Computed values

chalcopyrite CdSiP2, Ge_{Cd} defect, 1-in-10 replacement; HSE06; calculated largest gap near EF 0.930 eV; calculated E_gap (HOMO-LUMO) 0.520 eV [lab value: undoped CdSiP2 (I-42d): band gap = 2.2 eV]
Rb2ReFCl5 [I4mm, No. 107], Se_{Cl} defect (site 1 of 2), 1-in-20 replacement; r2SCAN (remark: doubtful); calculated largest gap near EF 0.754 eV
Th2N2Se [P-3m1, No. 164], Te_{Se} defect, 1-in-6 replacement; DD-RSH-CAM; calculated largest gap near EF 2.542 eV; calculated E_gap (HOMO-LUMO) 2.542 eV
CdI2-type SiS2 [P-3m1, No. 164]; HSE06; calculated largest gap near EF 2.224 eV; calculated E_gap (HOMO-LUMO) 2.224 eV
Ba2MgP2 [Cmc21], neutral P vacancy (8-fold site), 30-atom cell; DD-r²SCANH; calculated largest gap near EF 0.629 eV; net spin magnetization integrated over the cell 1 Bohr magnetons; maximum site-projected spin moment 0.045 Bohr magnetons
La2OSeF2 [R-3m], I substituting for Se, 1 in 6; r²SCAN+D3(BJ) (remark: doubtful: the run may have ended in a false, metastable or unconverged electronic or spin state); calculated largest gap near EF 2.862 eV
Bi3SbS2Te4 [Pm], P substituting for Sb, 1 in 4; r²SCAN+D3(BJ); calculated largest gap near EF 0.579 eV; calculated E_gap (HOMO-LUMO) 0.579 eV
ordered Mg0.5Zn0.5Sn2O3, neutral v_{Sn} defect (site 1 of 4) in a sheet, supercell size: 36 atoms; HSE06; calculated largest gap near EF 1.608 eV; calculated E_gap (HOMO-LUMO) 1.532 eV; net spin magnetization integrated over the cell 2 Bohr magnetons